Calculations on CaCuO<sub>2</sub> (P4/mmm) (uniaxial [100] strain of +2%, laterally clamped) with rev-vdW-DF2 (remark: without LO-TO splitting) yield a top zone-centre optical mode of 587 cm^-1. Experimentally, CaCuO2 (infinite-layer, P4/mmm) has a highest zone-centre phonon of 573 cm⁻¹ (film, 300 K, infrared reflectivity). With r2SCAN, we obtain for ScAgSSe (R3m) a ΔE<sub>f</sub> of -1.37 eV atom⁻¹. Calculations on tetragonal yttrium(III) phosphate with HSE06+BSE yield an E<sub>b</sub>^exc of the direct-exciton ground state of 1.011 eV, a lowest bright exciton energy of 7.151 eV and a real part of the complex refractive index at 589 nm with excitonic effects of 1.828. When it is measured, the refractive index is 1.72. Calculations on Ga<sub>3</sub>AlAs<sub>2</sub>Sb<sub>2</sub> (P3m1) with HSE06 (remark: doubtful: it includes the strain energy of another functional's geometry) yield a ΔE<sub>f</sub> of -0.35 eV atom⁻¹. Calculations on YMnPb (P6<sub>3</sub>/mmc) with MACE-MPA-0 (machine-learned potential) yield a G<sub>VRH</sub> of 37.19 GPa, a Hill-averaged Young's modulus of 93.40 GPa, an elastic constant C<sub>11</sub> of 137.6 GPa, an elastic constant C<sub>12</sub> of 58.12 GPa, an elastic constant C<sub>13</sub> of 36.54 GPa and an elastic constant C<sub>33</sub> of 73.57 GPa. With HSE06+D3(BJ), we obtain for HfVSe<sub>3</sub>Te (P3m1) a highest spin magnetic moment among all atomic sites of 1.502 μB. With mBEEF, we obtain for AcCuSeO6 (P312) a V/N of 13.0 Å³/atom. With r2SCAN, we obtain for CsAlS2 (C2/c) (remark: doubtful: two programs disagree under PBEsol) a V/N of 31.3 Å³/atom. With r2SCAN-L, we obtain for ZrTa<sub>2</sub>AlC<sub>2</sub> (P6<sub>3</sub>mc) an electronic density of states near the Fermi level (within about 0.4 eV) of 0.307 states/eV per atom. With r2SCAN+rVV10, we obtain for B<sub>2</sub>NSb (R3m) an electronic density of states near the Fermi level (within about 0.2 eV) of 0.134 states/eV per atom. Calculations on cubic cadmium(II) sulfide (F-43m) (uniaxial strain ε = +1.6% along [111]) with TASK yield a calculated electronic band gap of 2.56 eV. Measurements on unstrained CdS (sphalerite, F-43m) find a band gap of 2.4 eV. Calculations on La<sub>3</sub>H<sub>3</sub>I<sub>2</sub>ClBr<sub>3</sub> (Cm) with r2SCAN+D3(BJ) yield a lowest zone-centre optic mode frequency (negative when imaginary) of 60.97 cm^-1. With HSE06, we obtain for GdSnAl<sub>3</sub> (I4mm) an electronic density of states near the Fermi level (within about 0.2 eV) of 0.474 states/eV per atom, a spin polarization around the Fermi energy of 24.94 % and a highest spin magnetic moment among all atomic sites of 7.216 μB. Calculations on TiMo<sub>3</sub> (Immm) with LDA yield an electronic density of states near the Fermi level (within about 0.2 eV) of 0.631 states/eV per atom and a mean carrier speed at the Fermi energy of 5.369 10⁵ m/s. Calculations on Sr<sub>2</sub>Mg<sub>2</sub>Ag<sub>4</sub>AlIn<sub>3</sub> (Cm) with r2SCAN yield a ΔE<sub>f</sub> of -0.30 eV atom⁻¹. With PBEsol, we obtain for Zr<sub>2</sub>CoIr<sub>3</sub>In<sub>2</sub> (C222) (+1% isotropic strain within the (010) plane) a V/N of 16.5 Å³/atom. With PBEsol+DMFT, we obtain for delafossite copper(I) aluminate (R-3m) a calculated electronic band gap of 3.94 eV. Calculations on CsMgBiBr<sub>6</sub> (P312) with LDA yield a V/N of 37.7 Å³/atom. Calculations on KYS<sub>2</sub> (R3m) with HSE06 yield a calculated minimum direct energy gap of 4.181 eV. With r2SCAN, we obtain for SiO<sub>2</sub> (silicon(IV) oxide) (C2) a V/N of 15.1 Å³/atom. In experiments on SiO2 (P3221), the volume is 12.58 Å³/atom (298 K, diffraction). With AM05, we obtain for BaCaZn<sub>2</sub>Ge<sub>2</sub> (P-3m1) an electronic density of states near the Fermi level (within about 0.2 eV) of 0.192 states/eV per atom. Calculations on LaOBr (lanthanum oxide bromide) (P4/nmm) (pressure: 1 GPa) with r2SCAN yield a V/N of 21.3 Å³/atom. In the lab, LaOBr (P4/nmm) at ambient pressure shows a volume of 21.07 Å³/atom (diffraction). With PET-OMat-S (machine-learned potential), we obtain for WRh (Pmma) (+2.4% equibiaxial strain in (010), other strain components zero) a lowest zone-centre optic mode frequency (negative when imaginary) of 58.21 cm^-1. With PBEsol, we obtain for Zr<sub>2</sub>Ti<sub>2</sub>CN (Cmmm) an electronic density of states near the Fermi level (within about 0.4 eV) of 0.588 states/eV per atom, a highest zone-center phonon frequency of the computed cell of 651.6 cm^-1 and an excess enthalpy over a mechanical mixture of Cmmm Zr<sub>4</sub>CN and Cmmm Ti<sub>4</sub>CN of 4.431 meV/atom. Calculations on Cu2CdSnSTe3 (Cm) (at 1.5 GPa) with LDA yield an electronic density of states near the Fermi level (within about 0.2 eV) of 0.061 states/eV per atom. Calculations on Pd<sub>2</sub>AgZn (Fm-3m) with MS2 yield a V/N of 14.7 Å³/atom. With LDA, we obtain for Rb<sub>2</sub>K<sub>2</sub>Au<sub>4</sub>SeS<sub>3</sub> (Imm2) a directionally averaged hole effective mass (harmonic mean) of 0.821 m_e. With PBEsol, we obtain for BaAu2Si2 (I4/mmm) a V/N of 20.6 Å³/atom. With PBEsol, we obtain for CuIn2 (Fm-3m) a bulk modulus of 71 GPa. Calculations on ZnInAlSeS<sub>3</sub> (P1) with PET-OMAD-S (machine-learned potential) yield a ΔE<sub>f</sub> of -0.79 eV atom⁻¹. With PET-OMat-S (machine-learned potential), we obtain for D019 Fe<sub>3</sub>Ga (P6<sub>3</sub>/mmc) (+1.6% equibiaxial strain in (10-10), other strain components zero) a lowest zone-centre optic mode frequency (negative when imaginary) of 117.8 cm^-1. With r2SCAN, we obtain for Be<sub>2</sub>Hg<sub>2</sub>ZnS<sub>5</sub> (I-4m2) an electron band mass of 0.18 m_e.